Computed values

formula, space group, system, method, result, experiment
La5CS4, I4/m, -, r²SCAN, absorption cross section per unit volume of a small sphere in water from 400 to 700 nm 17 μm²/μm³; absorption cross section per unit volume of a small sphere in water from 700 to 1350 nm 26 μm²/μm³, -
gadolinium yttrium iron oxide GdYFe2O6, Pmc2_1, -, r²SCAN+U shifted to the HSE06 gap, lowest photon energy with direct absorption coefficient α_dir ≥ 1 μm⁻¹ 3.73 eV; computed onset–gap separation (E_onset − E_gap) 0.08 eV; lowest photon energy with direct absorption coefficient α_dir ≥ 10 μm⁻¹ 3.94 eV; direct absorption coefficient at 589 nm 0.00 per μm; η_max of an ideal 0.5 μm thick solar cell (direct transitions only) 0.5 %, -
Zr2V4Co3C3, C2/c, -, r²SCAN, volume per atom 12 Å³/atom, -
Ta-Mn-Al compound Ta6MnAl6, R-3m, -, r²SCAN, ρλ along the worst axis 48.2 ×10⁻¹⁶ Ω m², -
strontium rhodium arsenide Sr3Rh6As5, Pmmn, -, r²SCAN, per-atom electron population of the occupied Rh(4d) states 8.4; normalized first moment of the occupied Rh 4d projected density of states about EF -2.83 eV; per-atom electron population of the occupied As(4s) states 1.6; normalized first moment of the occupied As 4s projected density of states about EF -11.94 eV; per-atom electron population of the occupied As(4p) states 3.7; normalized first moment of the occupied As 4p projected density of states about EF -4.20 eV, -
gold gallium sulfide AuGaS2, Cc, -, r²SCAN, DOS-weighted average of E − E_VBM over occupied S 3p states -3.64 eV, -
La-Ir compound La3Ir2, R-3, -, r²SCAN, CIELAB lightness 79; CIE 1976 a* coordinate -2; CIE b* 1; CIELAB chroma C* 2, -
rock salt lead monoselenide, Fm-3m, -, r²SCAN+rVV10, G 30.5 GPa; Young's modulus E 77.2 GPa; Poisson ratio (ν) 0.26; D_calc 8.21 g/cm³; B 54.4 GPa; universal anisotropy index A^U 2.2, "shear modulus 25.3 GPa (300 K, from measured sound speeds, ultrasonic pulse-echo), Young's modulus 65.2 GPa (300 K, ultrasonic pulse-echo), Poisson's ratio 0.29 (300 K, from measured sound speeds, ultrasonic pulse-echo), density 8.26 g/cm³ (rock salt), bulk modulus 47.9 GPa (rock salt, 298 K, high-pressure neutron powder diffraction)"
LiTi2(AsO4)3, R-3c, -, r²SCAN, in-plane (ab) electron effective mass 3.7 m₀; electron effective mass along [001] 3.2 m₀, -
La5RuGe2, Pbam, -, r²SCAN, La–Ru nearest-neighbor distance 2.70 Å; La–Ge nearest-neighbor distance 3.18 Å, -
La-Pd-Cu-Al compound La2PdCu6Al3, P2/m, -, r²SCAN, per-atom electron population of the occupied Cu(3d) states 9.7; normalized first moment of the occupied Cu 3d projected density of states about EF -3.24 eV; per-atom electron population of the occupied Al(3p) states 2.5; normalized first moment of the occupied Al 3p projected density of states about EF -3.09 eV, -
La-Pt-In compound La8PtIn2, C2/m, -, r²SCAN, 5d-projected local density of states at the Fermi level per eV per lanthanum atom 0.89; 4f-projected local density of states at the Fermi level per eV per lanthanum atom 0.11; 5d-projected local density of states at the Fermi level per eV per platinum atom 0.20; 5s-projected local density of states at the Fermi level per eV per indium atom 0.017; 5p-projected local density of states at the Fermi level per eV per indium atom 0.21, -
Y-Ti-Ir compound Y4TiIr5, P4/mmm, -, r²SCAN, average Y Bader charge 1.67 e; average Ti Bader charge 1.61 e; average Ir Bader charge -1.66 e, -
Y-Mg-Ir-Pd compound Y3Mg3IrPd2, P-62m, Mössbauer hyperfine parameters of 193Ir, r²SCAN, iridium isomer shift referenced to metallic iridium 1.82 mm/s, -
Sr2SiS4, P2_1/m, -, GW (G0W0 from r²SCAN), computed energy gap 4.9 eV, "optical gap 4.35 eV (roughly, the onset of absorption, at an unstated temperature, by diffuse reflectance, on a powder)"
Zr2NbRu, P4/mmm, -, r²SCAN, bulk modulus K 149 GPa, -